DFT results

Formula & Space group & Functional & Volume [Å³ per atom] & experimental value \\
\hline
MgZr3Ni8 & R3m & r²SCAN & 13 & - \\
cubic iridium germanide Ir3Ge7 & Im-3m & r²SCAN & 16 & - \\
triclinic titanium tin oxide Ti3Sn11O7 & P1 & r²SCAN & 23 & - \\
trigonal hafnium oxide Hf4O & P-3m1 & GGA-PBEsol & 18 & - \\
monoclinic nickel aluminum oxide Ni2Al2O7 & C2/m & r²SCAN & 11 & - \\
orthorhombic Zn7InCrSn3ON11 & Pmn21 & r²SCAN & 13 & - \\
orthorhombic ruthenium beryllium phosphide RuBeP & Pnma & GGA-PBEsol & 11 & - \\
rock-salt InSb & Fm-3m & r2SCAN+rVV10 & 28 & InSb (F-43m): volume = 34.12 Å³/atom (diffraction) \\
monoclinic RbAsP2O7 & C2 & r²SCAN & 16 & - \\
orthorhombic HfGeTe4 & Cmc21 & rev-vdW-DF2 & 29 & volume = 29.03 Å³/atom (290 K, diffraction) \\
orthorhombic PtSn4 intermetallic & Ccce & r²SCAN & 24 & volume = 23.39 Å³/atom (diffraction) \\
triclinic gadolinium titanium niobium oxide Gd9Ti6NbO28 & P1 & r²SCAN & 13 & - \\
SrLa2Si2S2 & R-3m & GGA-PBEsol & 24 & - \\
Ni2AlB2 & Cmmm & r²SCAN & 9 & - \\
tetragonal cesium lead silicide Cs2PbSi & I-4c2 & r²SCAN & 44 & - \\
Na2ScAlS4 & P2/m & r²SCAN & 19 & - \\